ordered Hg$_{0.8}$Zn$_{0.2}$Se (R3m), biaxial ε$_∥$ = -0.5%, (0001) plane by CHGNet 0.3.0 (machine-learned potential) => volume per atom 29.2 Å^3/atom
H$_3$InZn (Pm$\bar{3}$m) by PET-OMat-S (machine-learned potential) => volume per atom 11.7 Å^3/atom
ordered Mg$_{0.5}$Hg$_{0.5}$O (P3m1) by AM05 => volume per atom 14.5 Å^3/atom
aluminum monophosphide (P6$_3$/mmc) by GFN1-xTB (tight binding) (remark: doubtful: it relaxed to a cell whose proportions differ from the given one's by over 8%) => volume per atom 29.3 Å^3/atom
bcc wolfram by GFN1-xTB (tight binding) => volume per atom 17.1 Å^3/atom [measured: volume = 15.85 Å³/atom (298 K, diffraction)]
GaZn (P4/mmm) by PET-MAD-S 1.6 (machine-learned potential) => volume per atom 16.6 Å^3/atom
N$_5$Nb$_2$Ru$_2$Zr (Imm2), 5 GPa by MACE-MPA-0 (machine-learned potential) => volume per atom 10.7 Å^3/atom
NbS$_7$SeTa$_3$ (P3m1), biaxial ε$_∥$ = -3%, (0001) plane by PBE+D3(BJ) => volume per atom 17.8 Å^3/atom
InAlO3 (R3m), +1.6% uniaxial strain along [0001] by PBE => volume per atom 11.3 Å^3/atom
N$_3$NbTa$_2$ (P$\bar{6}$2m) by PBEsol => volume per atom 11.2 Å^3/atom
β-Cu2P2O7 (C2/m), at 12 GPa by SevenNet-l3i5 (machine-learned potential) => volume per atom 10.3 Å^3/atom [measured: Cu2P2O7 (C2/m) at ambient pressure: volume = 10.91 Å³/atom (diffraction)]
osbornite (titanium(III) nitride) by rSCAN => volume per atom 9.5 Å^3/atom [measured: volume = 9.49 Å³/atom (diffraction)]